Simulation summary

tetragonal Ru2SrGeAs (I4mm, #107), +2% equibiaxial strain in (001) | HSE06 hybrid DFT (remark: without LO-TO splitting) | maximum zone-center phonon frequency (no LO-TO splitting) 270 cm⁻¹
orthorhombic platinum diantimonide (Pnnm, #58) | DFT (PBEsol) (remark: without LO-TO splitting) | maximum zone-center phonon frequency (no LO-TO splitting) 205 cm⁻¹; vs observed: PtSb2 (Pa-3): highest zone-centre phonon = 202 cm⁻¹ (single crystal, 295 K, far-infrared reflectivity)
orthorhombic CuPdSc (Cmcm, #63) | HSE03 | calculated Eg 0.0 eV
cubic Co4NiTa (F-43m, #216) | r2SCAN meta-GGA (remark: doubtful) | longitudinal sound velocity vl (polycrystalline) 5.391 km/s | speed of sound (shear waves, polycrystal) 2.704 km/s | Debye temperature ΘD from the average sound velocity 395.5 K